Computed values

- Ca2AuN in Cmcm: r2SCAN lattice constant a 3.527 Å, lattice constant b 18.19 Å, lattice constant c 4.930 Å [measured: a = 3.581, b = 18.064, c = 4.919 Å (diffraction, on the paper's own axes)]
- Cu3Au-type MnNi$_3$, Be on the Ni site, substituted fraction x = 1/24: PBEsol lattice constant a 3.497 Å, mean distance from the doped site to its 12 nearest neighbours 2.451 Å, change in volume per atom -0.649 %
- rock-salt ZnO in Fm-3m, Zr substituting for Zn, 1 in 27: r2SCAN lattice constant a 4.315 Å, mean distance from the doped site to its 6 nearest neighbours 2.112 Å, change in volume per atom 3.357 %
- CoOsF$_6$ in R$\bar{3}$, No. 148, Zn on the Co site, substituted fraction x = 1/4: r2SCAN lattice constant a 5.064 Å, lattice constant c 13.78 Å, mean distance from the doped site to its 6 nearest neighbours 2.027 Å, change in volume per atom 1.027 %
- MnFe6PtNi8 in I4mm, Co substituting for Fe (site 3 of 6), 16.7% Co: PBEsol lattice constant a 3.529 Å, lattice constant c 28.45 Å, mean distance from the doped site to its 12 nearest neighbours 2.479 Å, change in volume per atom -0.509 %
- Y5RuCu4, (110) film, about 7 Å thick: PBEsol lattice constant a 4.824 Å, lattice constant b 17.06 Å, mean distance to the nearest neighbour 2.852 Å, height between the outermost atoms 4.874 Å
- AlB2-type TiB2 in P6/mmm, Ru substituting for Ti, 1 in 8: r2SCAN lattice constant a 3.028 Å, lattice constant c 3.208 Å, mean distance from the doped site to its 12 nearest neighbours 2.388 Å, change in volume per atom -0.235 %
- AgInSiSe$_4$ in I$\bar{4}$, No. 82, Zn on the In site, substituted fraction x = 1/5: r2SCAN lattice constant a 5.814 Å, lattice constant c 10.67 Å, mean distance from the doped site to its 4 nearest neighbours 2.478 Å, change in volume per atom -1.162 %
- rock-salt InSe in Fm-3m: r2SCAN lattice constant a 5.859 Å, density 6.400 g/cm³, mean distance to the nearest neighbour 2.929 Å, mean distance from In to its 6 nearest neighbours 2.929 Å [measured: InSe (phase not stated): density = 5.55 g/cm³]
- MgLa$_2$Co$_2$ in P4/mbm, No. 127: r2SCAN lattice constant a 7.391 Å, lattice constant c 4.082 Å
- SnBiSe in P3m1, No. 156, Pb on the Bi site (next to 3 Bi and 3 Se), substituted fraction x = 1/8: r²SCAN+rVV10 lattice constant a 4.290 Å, lattice constant c 11.20 Å, mean distance from the doped site to its 6 nearest neighbours 3.170 Å, change in volume per atom -1.387 %
- Sr$_2$AgCu$_3$P$_4$ in C222, No. 21, Mn on the Cu site (5-fold site), substituted fraction x = 1/9: r2SCAN lattice constant a 5.984 Å, lattice constant b 6.003 Å, lattice constant c 9.794 Å, mean distance from the doped site to its 5 nearest neighbours 2.236 Å, change in volume per atom -0.282 %
- HfTiCu3 in P4/nmm, Ta substituting for Hf, 1 in 8: r2SCAN lattice constant a 3.182 Å, lattice constant c 14.28 Å, mean distance from the doped site to its 10 nearest neighbours 2.704 Å, change in volume per atom -0.678 %
- YRh$_2$Sn in P6$_3$/mmc, No. 194: r2SCAN lattice constant a 4.458 Å, lattice constant c 8.987 Å
- Au$_2$CuSn in R3m, No. 160, Zn on the Au site (11-fold site), dopant: Zn, 12.5%: r2SCAN lattice constant a 4.338 Å, lattice constant c 13.79 Å, mean distance from the doped site to its 11 nearest neighbours 2.884 Å, change in volume per atom -1.030 %
- Ta$_4$N$_5$ in I4/m, No. 87: r2SCAN lattice constant a 6.866 Å, lattice constant c 4.264 Å [measured: a = 6.835, c = 4.272 Å]
- SrYAuSe$_3$ in Cmcm, No. 63, Lu on the Y site, dopant: Lu, 16.7%: HSE06 lattice constant a 4.136 Å, lattice constant b 13.81 Å, lattice constant c 10.70 Å, mean distance from the doped site to its 6 nearest neighbours 2.874 Å, change in volume per atom -0.102 %
- MnBiVO5 in P1, Ag substituting for Mn, 1 in 4: HSE06 lattice constant a 5.298 Å, lattice constant b 7.163 Å, lattice constant c 7.066 Å, mean distance from the doped site to its 6 nearest neighbours 2.509 Å, change in volume per atom 1.254 %
- IrIn2O6 in Pnnm: r2SCAN lattice constant a 4.976 Å, lattice constant b 5.472 Å, lattice constant c 8.704 Å, density 7.257 g/cm³, mean distance to the nearest neighbour 1.964 Å, shortest distance between two atoms 1.909 Å
- Co$_2$Pd$_2$Ni in R3m, No. 160: PBEsol lattice constant a 2.605 Å, lattice constant c 31.33 Å, density 10.53 g/cm³, mean distance to the nearest neighbour 2.497 Å, shortest distance between two atoms 2.419 Å
- Y2NO in R-3m, As substituting for N, 1 in 7: r2SCAN lattice constant a 3.486 Å, lattice constant c 17.00 Å, mean distance from the doped site to its 6 nearest neighbours 2.625 Å, change in volume per atom 4.953 %
- Co$_5$B$_2$P in Fmmm, No. 69, Pd on the Co site (4-fold site), substituted fraction x = 1/20: r2SCAN lattice constant a 7.697 Å, lattice constant b 7.712 Å, lattice constant c 10.00 Å, mean distance from the doped site to its 4 nearest neighbours 2.224 Å, change in volume per atom 1.678 %
- Ti$_2$Al$_3$ in P4/m, No. 83: r2SCAN lattice constant a 6.291 Å, lattice constant c 4.017 Å
- pyrochlore La$_2$Ir$_2$O$_7$, Cl on the O site (next to 4 La), substituted fraction x = 1/28: r2SCAN lattice constant a 10.60 Å, mean distance from the doped site to its 4 nearest neighbours 2.661 Å, change in volume per atom 3.006 %
- indium pyrosilicate (In$_2$Si$_2$O$_7$) in Fd$\bar{3}$m, No. 227, Pb on the Si site, substituted fraction x = 1/8: HSE06 lattice constant a 9.576 Å, mean distance from the doped site to its 6 nearest neighbours 2.120 Å, change in volume per atom 5.057 %
- Sc2NbPt9 in P4/mmm, Ir substituting for Pt (site 2 of 4), 1 in 18: r2SCAN lattice constant a 3.976 Å, lattice constant c 11.90 Å, mean distance from the doped site to its 12 nearest neighbours 2.790 Å, change in volume per atom -0.338 %
- La$_3$Te$_2$S in P$\bar{3}$m1, No. 164, Br on the Te site, substituted fraction x = 1/8: r2SCAN lattice constant a 4.366 Å, lattice constant c 11.19 Å, mean distance from the doped site to its 6 nearest neighbours 3.234 Å, change in volume per atom -1.168 %
- CrCo$_4$Ga$_3$ in P4/mmm, No. 123, Sn on the Ga site (14-fold site), dopant: Sn, 8.33%: PBEsol lattice constant a 2.853 Å, lattice constant c 11.40 Å, mean distance from the doped site to its 14 nearest neighbours 2.687 Å, change in volume per atom 1.851 %
- TaCuGe$_2$ in P4/nmm, No. 129: r2SCAN lattice constant a 3.671 Å, lattice constant c 8.939 Å
- YScSe2 in P-3m1: r2SCAN lattice constant a 3.878 Å, lattice constant c 6.908 Å, density 5.386 g/cm³, mean distance to the nearest neighbour 2.795 Å, shortest distance between two atoms 2.762 Å
- SnPtS$_3$Se in Cm, No. 8: r²SCAN+D3(BJ) lattice constant a 13.15 Å, lattice constant b 3.634 Å, lattice constant c 6.288 Å
- Cu6NbWTe8 in P-4m2: r2SCAN lattice constant a 8.366 Å, lattice constant c 5.952 Å